Simulation summary

Ga4Mn (Im-3m, No. 229), +2% biaxial strain in the (111) plane by rMS-RPBEl => average DOS within approximately ±0.4 eV of the Fermi level 0.278 states/eV per atom, max. atomic spin moment ms 1.727 Bohr magnetons; vs experiment: Ga4Mn (Im-3m): ordered moment 0.8 μB (for Mn, at 1.5 K, by neutron powder diffraction, on a polycrystal)
TaHfC (P-1) by r²SCAN (remark: doubtful: this method may have relaxed the cell to another structure than the given one) => average DOS within approximately ±0.4 eV of the Fermi level 0.530 states/eV per atom, highest zone-center phonon frequency of the computed cell 664.8 cm-1
Fe8Ga2AlZn (P-1) by HSEsol => average DOS within approximately ±0.4 eV of the Fermi level 0.297 states/eV per atom, spin polarization around the Fermi energy -20.08 %, max. atomic spin moment ms 2.838 Bohr magnetons, alloy formation enthalpy from the C2/m parent compounds Fe4GaAl and Fe4GaZn -3.892 meV per atom
TaSe2 (tantalum(IV) selenide) (R-3m, No. 166) by r²SCAN+rVV10 => average DOS within approximately ±0.4 eV of the Fermi level 0.466 states/eV per atom
MoSe8TiW2 (Pmm2, No. 25), +2.25% shear strain between [010] and [100] by r²SCAN+rVV10 => average DOS within approximately ±0.4 eV of the Fermi level 0.293 states/eV per atom, E_strain 0.429 meV per atom, shear stress 0.286 GPa
As3La6SbSe2 (C2, No. 5), on the lattice of Y6SbAs3Se2 by HSE => average DOS within approximately ±0.4 eV of the Fermi level 0.246 states/eV per atom
AlMoTi3W (I4/mmm, No. 139) by r²SCAN => average DOS within approximately ±0.4 eV of the Fermi level 0.959 states/eV per atom, highest zone-center phonon frequency of the computed cell 336.4 cm-1, alloy formation enthalpy from the P4/mmm parent compounds Ti3Mo2Al and Ti3W2Al 2.003 meV per atom
Ti4TaNbMo6 (Cm) by rVV10 => average DOS within approximately ±0.4 eV of the Fermi level 0.932 states/eV per atom
AlPd3 (I4/mcm, No. 140) by LDA => average DOS within approximately ±0.4 eV of the Fermi level 0.588 states/eV per atom
HfNbVN3 (P312) by BEEF-vdW => average DOS within approximately ±0.4 eV of the Fermi level 0.430 states/eV per atom, spin polarization around the Fermi energy -20.45 %, max. atomic spin moment ms 1.137 Bohr magnetons
Ta4SiC (P2/m) by r²SCAN+SOC => average DOS within approximately ±0.4 eV of the Fermi level 0.366 states/eV per atom, alloy formation enthalpy from the P-3m1 parent compounds Ta2C and Ta2Si 178.4 meV per atom
AlFe3Ge2 (Cmmm, No. 65) by r²SCAN => average DOS within approximately ±0.4 eV of the Fermi level 0.443 states/eV per atom, spin polarization around the Fermi energy -20.42 %, highest zone-center phonon frequency of the computed cell 385.6 cm-1, max. atomic spin moment ms 2.232 Bohr magnetons
S4TiV (P2/m, No. 10) by r²SCAN+D3(BJ) => average DOS within approximately ±0.4 eV of the Fermi level 0.381 states/eV per atom, spin polarization around the Fermi energy 73.73 %, max. atomic spin moment ms 1.128 Bohr magnetons
YFeSi2 (C2/m) by r²SCAN => average DOS within approximately ±0.4 eV of the Fermi level 0.645 states/eV per atom, highest zone-center phonon frequency of the computed cell 403.2 cm-1
FeGa2 (Pmmm, No. 47) by r²SCAN => average DOS within approximately ±0.4 eV of the Fermi level 0.363 states/eV per atom, shear modulus (VRH average) 63.11 GPa, Hill-averaged Young's modulus 158.6 GPa, highest zone-center phonon frequency of the computed cell 312.7 cm-1, max. atomic spin moment ms 1.966 Bohr magnetons, polycrystalline Poisson's ratio ν (Hill average) 0.256
IrMo6Pt (Pm-3, No. 200) by vdW-DF-C09 => average DOS within approximately ±0.4 eV of the Fermi level 1.103 states/eV per atom
MoSi8TaW2 (Pmmm, No. 47) by LDA => average DOS within approximately ±0.4 eV of the Fermi level 0.219 states/eV per atom
AgAu4 (C2/m, No. 12) by GGA-PBEsol => average DOS within approximately ±0.4 eV of the Fermi level 0.262 states/eV per atom
InLu2O6Sn3 (C2/m, No. 12), -3% biaxial strain in the (010) plane, other dimensions held by GGA-PBEsol => average DOS within approximately ±0.4 eV of the Fermi level 0.130 states/eV per atom, E_strain 27.98 meV per atom, half-trace of the in-plane stress tensor (compression negative) -9.969 GPa
C3Ti2V (P4/mmm, No. 123) by HISS => average DOS within approximately ±0.4 eV of the Fermi level 0.234 states/eV per atom
Ba3Fe2PbS9 (P-3m1) by r²SCAN-L => average DOS within approximately ±0.4 eV of the Fermi level 0.596 states/eV per atom, spin polarization around the Fermi energy -28.09 %, max. atomic spin moment ms 2.593 Bohr magnetons
BaCo2Sb2 (Fmmm, No. 69) by SCAN+rVV10 => average DOS within approximately ±0.4 eV of the Fermi level 0.652 states/eV per atom, spin polarization around the Fermi energy -10.41 %, max. atomic spin moment ms 1.017 Bohr magnetons
O8P2SrTa (C2/m, No. 12), +1% biaxial strain in the (001) plane by r²SCAN => average DOS within approximately ±0.4 eV of the Fermi level 0.322 states/eV per atom, E_strain 0.748 meV per atom, half-trace of the in-plane stress tensor (compression negative) 0.873 GPa
Ag3AuTa4Zr4 (I4mm, No. 107) by rVV10 => average DOS within approximately ±0.4 eV of the Fermi level 0.854 states/eV per atom
B4TiY (Pmmm, No. 47), 1 + 1 superlattice by HSE => average DOS within approximately ±0.4 eV of the Fermi level 0.183 states/eV per atom
Ag2Al3Pd2 (Imm2, No. 44) by GGA-PBEsol => average DOS within approximately ±0.4 eV of the Fermi level 0.313 states/eV per atom, highest zone-center phonon frequency of the computed cell 315.6 cm-1
Be3Fe (P4/mmm, No. 123), -1.6% uniaxial strain along [110] by r²SCAN (remark: not the ground state) => average DOS within approximately ±0.4 eV of the Fermi level 0.353 states/eV per atom, highest zone-center phonon frequency of the computed cell 620.2 cm-1, max. atomic spin moment ms 1.675 Bohr magnetons, E_strain 1.764 meV per atom, uniaxial normal stress (compression negative) -4.078 GPa
N2ScY2 (Cm, No. 8) by HSE => average DOS within approximately ±0.4 eV of the Fermi level 0.271 states/eV per atom, alloy formation enthalpy from the P-3m1 parent compounds Sc3N2 and Y3N2 58.66 meV per atom
ordered Nb3Mo0.5W1.5 (Amm2, No. 38) by HSE => average DOS within approximately ±0.4 eV of the Fermi level 0.739 states/eV per atom, alloy formation enthalpy from the I4/mmm parent compounds Nb3Mo2 and Nb3W2 0.903 meV per atom
B2Co4GeLa2Si (Amm2, No. 38) by r²SCAN+rVV10 => average DOS within approximately ±0.4 eV of the Fermi level 0.529 states/eV per atom
Ge4SiSn7 (P3m1, No. 156), +2.4% biaxial strain in the (0001) plane by r²SCAN => average DOS within approximately ±0.4 eV of the Fermi level 0.099 states/eV per atom, E_strain 11.26 meV per atom, half-trace of the in-plane stress tensor (compression negative) 2.438 GPa
Al3Fe2Mn (P4/mmm, No. 123) by r²SCAN => average DOS within approximately ±0.4 eV of the Fermi level 0.756 states/eV per atom, spin polarization around the Fermi energy -53.06 %, max. atomic spin moment ms 3.118 Bohr magnetons